Calculated properties

Calculations on Li2ZrTeO6 in R3 with HSE06 yield a computed E_gap of 4.99 eV. In experiments on Li2ZrTeO6 (R3), the optical gap is 4.06 eV (at an unstated temperature).
With HSE06, we obtain for WSiO5 in Pnma, #62 a computed E_gap of 3.30 eV.
With HSE06, we obtain for LaBiO3 in R3c a computed E_gap of 4.39 eV.
Calculations on NaSmF4 in P1, #1 with GW (G0W0@r2SCAN) (remark: 4f levels left out) yield a computed E_gap of 11.79 eV.
With DD-RSH-CAM with spin-orbit coupling, we obtain for In2AlN3 in Cmc2_1, #36 a computed E_gap of 2.36 eV.
Calculations on Ba3SrCa2W2O12 in P1 with HSE06 yield a computed E_gap of 4.43 eV.
Calculations on gahnite (ZnAl2O4) with DD-RSH-CAM with spin-orbit coupling yield a computed E_gap of 7.99 eV.
Calculations on CdSe2O5 in C2/c, #15 with HSE06 yield a computed E_gap of 4.60 eV.
Calculations on K2NaAlAs2 in Ibam, #72 with DD-RSH-CAM with spin-orbit coupling yield a computed E_gap of 2.29 eV.
Calculations on Ba17Cr12RhS36 in P1 with HSE06 yield a computed E_gap of 1.36 eV.
With G0W0 with spin-orbit coupling, we obtain for Sr2NbO3N in Cmcm, #63 a computed E_gap of 1.76 eV.
Calculations on BaAgSF in P4/nmm, #129 with HSE06 yield a computed E_gap of 2.59 eV.